compound  space group  case  theory  remark  result  observed
ZrPdAuIn  F-43m  -  MACE-MPA-0 (machine-learned potential)  -  formation energy from the elements -0.6 eV per atom  -
C5N4  R3c  sheared by +2.25% between the [1-100] and [11-20] axes  HSE06+BSE  -  binding energy of the lowest Q = 0 exciton 3.277 eV; energy of the first bright exciton 5.415 eV; 589 nm refractive index with excitonic contributions included 1.665  -
LuCuCoP2  I-4m2  -  PET-OMat-S (machine-learned potential)  -  bulk modulus K 143 GPa  -
tetragonal perovskite potassium niobium oxide  -  -  PBEsol  -  volume per atom 13 Å3/atom  volume = 12.98 Å³/atom (diffraction)
KPtO6I  P312  -  r2SCAN  without LO-TO splitting  highest optical phonon frequency at Γ 673 1/cm  -
fcc Ir  Fm-3m  +3% shear strain between [110] and [001]  GFN1-xTB (tight binding)  -  E(ε) − E(0) 5.667 meV/atom; shearing stress 3.575 GPa  -
C4H12F4O2Se2Sn2  P-1  -  HSE06+D3  doubtful: the cell may not be fully relaxed  hole effective mass (harmonic mean over directions) 2.313 m₀  -
Nb2In  I4/mmm  -  r2SCAN  -  bulk modulus K 141 GPa  -
RbCeS2  R-3m  sheared by +6.75% between the [11-20] and [0001] axes  LDA (VWN)  -  maximum site-projected spin moment 0.916 μ_B  -
Sb2Ga2PAs3  F-43m  -  PBEsol  without LO-TO splitting  highest optical phonon frequency at Γ 244 1/cm  -
Mo4ReS9Te  Cm  (001) plane strained biaxially by -2.4%  HSE03  -  maximum site-projected spin moment 0.531 μ_B  -
ramsdellite titania  -  uniaxial strain ∥ [010]: +1.5%  PBEsol  -  hole effective mass (harmonic mean over directions) 1.669 m₀; E(ε) − E(0) 2.620 meV/atom; tension-positive uniaxial stress 4.917 GPa  unstrained TiO2 (anatase, I41/amd): hole mass = 0.8 m_e (298 K)
W2P3  C2/m  -  mBEEF  -  density of states within about 0.2 eV of the Fermi energy 0.313 states/eV per atom  -
Ga3AlPAs3  P3m1  (10-10) plane strained biaxially by +1%  SCAN+rVV10  -  average electron effective mass 0.08 m₀  -
Y2SiWO8  I-4  -  HSE06  doubtful  hole effective mass (harmonic mean over directions) 3.674 m₀  -
PuIn3  P4/mmm  +0.8% biaxial strain in the (001) plane  PET-OMat-S (machine-learned potential)  not the ground state  volume per atom 26 Å3/atom  -